Computed values

* SbAl3N2P2 [Pm], at 20 GPa: PBE DOS within ~0.2 eV of E_F 0.141 states/eV per atom
* InGa2Sb2As [P3m1], +0.5% biaxial strain in the (11-20) plane: PBEsol out-of-plane strain ε_⊥ for the (11-20) orientation -0.376 %
* W2MoNbSe8 [P3m1], at 4 GPa: PBE+D3(BJ) a-axis lattice constant 3.267 angstrom, lattice parameter c 24.46 angstrom, density 8.724 g cm⁻³, mean NN distance 2.529 angstrom, average distance from the Nb site to its 6 nearest neighbors 2.553 angstrom
* KLaCo2O6 [P4/mmm]: vdW-DF DOS within ~0.2 eV of E_F 0.686 states/eV per atom, spin polarization near E_F -72.95 %, maximum spin magnetic moment on a single atom 1.684 μ_B
* hexagonal HfB2: PBEsol a-axis lattice constant 3.128 angstrom, lattice parameter c 3.455 angstrom, density 11.35 g cm⁻³, mean NN distance 2.037 angstrom; vs experiment: a = 3.141, c = 3.47 Å (ZrB2 type, hexagonal, X-ray diffraction), density = 11.2 g/cm³ (hexagonal, theoretical density)
* Si5Ge7N16 [P1]: GLLB-SC (remark: doubtful) hole eff. mass (directional harmonic avg.) 1.611 m_0
* tetragonal rutile VO2: PBE elastic stiffness c13 146.1 GPa, elastic stiffness c33 443.3 GPa, elastic stiffness c44 126.8 GPa, isotropic Poisson ratio (VRH) 0.279, polycrystalline P-wave velocity 9.103 km s⁻¹, transverse sound velocity v_t of the polycrystalline aggregate 5.041 km s⁻¹
* MnSb2F12, sheet, -0.75% uniaxial strain in its plane, at right angles to a shortest lattice vector: r2SCAN net spin moment 0.33 Bohr magnetons per atom
* WMoC2 [P63/mmc], +1.5% biaxial strain in the (0001) plane, other dimensions held: LDA calculated band-gap energy 0.00 eV; vs experiment: unstrained WMoC2 (hexagonal, P-6m2): band gap = 0 eV (a metal, no gap)
* NbAs [I41md]: SevenNet-0 (machine-learned potential) (remark: without LO-TO splitting) highest optical phonon frequency at Γ 217 cm⁻¹; vs experiment: highest zone-centre phonon = 268.2 cm⁻¹ (non-centrosymmetric body-centred tetragonal (NbAs type), single crystal, 300 K, polarized micro-Raman)
* α-AlH3, -2.4% biaxial strain in the (0001) plane, other dimensions held: GW (G0W0 from PBE) calculated lowest direct bandgap 4.567 eV; vs experiment: unstrained AlH3 (R-3c): optical gap = 3.72 eV (powder, UV-vis diffuse reflectance absorption edge)
* WMo2GeSi5 [Cm], -2.4% uniaxial strain along [010]: PBEsol DOS within ~0.2 eV of E_F 0.100 states/eV per atom, energy relative to the unstrained structure 11.37 meV atom⁻¹, σ_uniaxial (tensile > 0) -11.26 GPa
* Cd2SeS [Pmn21], +1.5% biaxial strain in the (001) plane: PBE hole eff. mass (directional harmonic avg.) 0.214 m_0, energy relative to the unstrained structure 1.492 meV atom⁻¹, ⟨σ_∥⟩ (tension positive) 0.637 GPa
* TaAs [I41md], -2.25% biaxial strain in the (001) plane, other dimensions held: LDA calculated band-gap energy 0.00 eV
* VNi3GeSi3 [Pm]: PBE ΔE_f -0.33 eV atom⁻¹
* In5N2P2As [I-4m2]: MACE-MPA-0 (machine-learned potential) ΔE_f 0.01 eV atom⁻¹
* Pr2V6AsP4 [I4/mmm]: PBE V/N 17.0 Å³ per atom
* IrNiGeSi [Pmc21]: PBEsol a-axis lattice constant 3.426 angstrom, b-axis lattice constant 5.915 angstrom, lattice parameter c 5.407 angstrom, density 10.65 g cm⁻³, mean NN distance 2.354 angstrom, shortest bond length from Ge to its first coordination sphere 2.347 angstrom
* Bi3AsSeSTe4, sheet, on the lattice of Bi3SbSeSTe4: LDA (remark: doubtful) IP 5.45 eV
* Ge4SSe7 [Pm]: PBE+D3(BJ) DOS within ~0.4 eV of E_F 0.276 states/eV per atom
* NbW3S8 [Pmm2], +1.2% biaxial strain in the (010) plane: r2SCAN+D3(BJ) DOS within ~0.4 eV of E_F 0.208 states/eV per atom, energy relative to the unstrained structure 4.649 meV atom⁻¹, ⟨σ_∥⟩ (tension positive) 3.368 GPa
* CsSnF3 [Pm-3m]: PBEsol V/N 20.9 Å³ per atom; vs experiment: CsSnF3 (P21/c): volume = 22.72 Å³/atom (296 K, diffraction)
* CsGeIBr2 [P4/mmm]: r2SCAN hole eff. mass (directional harmonic avg.) 0.059 m_0
* AgCu2Sn [Pmn21], +1% biaxial strain in the (001) plane: PBEsol (remark: doubtful) energy relative to the unstrained structure 1.415 meV atom⁻¹
* In5AlN6 [Cm]: PBEsol V/N 14.6 Å³ per atom
* InGaZnO4 [R3m], +2% biaxial strain in the (0001) plane, other dimensions held: PBEsol mean NN distance 2.007 angstrom, shortest bond length from O to its first coordination sphere 1.952 angstrom, largest O–ligand distance in the first coordination shell 2.224 angstrom
* NaMnO2 [P-1]: PBEsol+U net spin moment 0.00 Bohr magnetons per atom
* TiTa [Pm-3m]: PBEsol DOS within ~0.2 eV of E_F 1.958 states/eV per atom, mean magnitude of the group velocity on the Fermi surface 3.809 10⁵ m/s, energy relative to the P-6m2 phase -47.99 meV atom⁻¹
* NaFeRhF6 [P42nm]: PBE+U maximum spin magnetic moment on a single atom 3.790 μ_B
* PdPtTe2 [P-3m1]: PBEsol DOS within ~0.2 eV of E_F 0.521 states/eV per atom, mean magnitude of the group velocity on the Fermi surface 5.613 10⁵ m/s
* rock-salt SrS [Fm-3m], +3% uniaxial strain along [001], other dimensions held: PBEsol+D3(BJ) hole eff. mass (directional harmonic avg.) 0.496 m_0, energy relative to the unstrained structure 8.998 meV atom⁻¹, σ_uniaxial (tensile > 0) 3.508 GPa
* Cu2SSe [P3m1], -0.75% uniaxial strain along [0001]: PBE V/N 18.6 Å³ per atom